Computed values

We ran GGA-PBEsol on W₂Cu₅Pt₇Ni₂ in I4̄2m, tetragonal and found that its volume is 13.4 Å³/atom.
When CoRuCu10 in Pm is calculated with GGA-PBEsol, the volume is 11.5 Å³/atom.
In experiments on CdSe (F-43m), the electron mass is 0.119 m_e (film, doped, 10.5 nm, 4.2 K, cyclotron resonance). When zinc-blende CdSe in F-43m (+2.4% biaxial strain in the (110) plane) is calculated with r²SCAN, the mean electron effective mass is 0.09 m_e.
We ran PBEsol+DMFT on Mg6MnO8 in Fm-3m and found that its largest lasting moment of a d shell in the paramagnet is 2.989 μB and its largest instantaneous moment of a d shell is 3.190 μB.
We ran r²SCAN on Cd4SSe2Te in P4/mmm (at 3 GPa) and found that its volume is 22.8 Å³/atom.
We ran r²SCAN on V2InN in P63/mmc and found that its calculated band gap is 0.00 eV.
We ran AM05 on VNbO4 in P21/m (+4.5% shear strain between [001] and [100]) and found that its density of states within about 0.4 eV of the Fermi level is 0.352 states/eV per atom, its spin polarisation near the Fermi level is 65.57 % and its largest spin moment on one atom is 1.510 μB.
We ran r²SCAN on SnGeSi₄ in P3̄m1, trigonal and found that its density of states within about 0.4 eV of the Fermi level is 0.095 states/eV per atom.
We ran RPA@r2SCAN on ZrRuCoMg in F4̄3m, cubic (remark: doubtful: it includes the strain energy of another functional's geometry) and found that its formation energy is -0.19 eV/atom.
We ran rev-vdW-DF2 on K₂Li₂HfS₄ in C2/m, monoclinic (lattice parameters set to K₂Li₂HfSe₄ values) (remark: doubtful) and found that its mean electron effective mass is 0.63 m_e.
We ran r²SCAN on NaHf₂N₃ in P3̄m1, trigonal (remark: doubtful) and found that its hole mass (harmonic mean over directions) is 0.476 m_e.
We ran r²SCAN on Ge₂MgSSe₂ in P3̄m1, trigonal and found that its elastic Debye temperature is 357.7 K.
When Ti3CoIr2Si3 in P3m1 is calculated with r²SCAN, the density of states within about 0.2 eV of the Fermi level is 0.649 states/eV per atom.
We ran r²SCAN on CuHg₂GaTe₄ in I4̄, tetragonal (remark: doubtful: the gap is so narrow that the bands may be crossed or inverted) and found that its calculated smallest direct gap is 0.098 eV.
We ran DFT-LDA on rock-salt UBi and found that its bulk modulus is 77 GPa.
We ran r²SCAN on Zr₂CoSi₂ in C2/m, monoclinic (+1.5% strain along the [001] axis, no transverse cell relaxation) and found that its mean distance to the nearest neighbour is 2.476 Å, its shortest distance from Co to its first shell of neighbours is 2.258 Å and its longest distance from Co to its first shell of neighbours is 2.414 Å.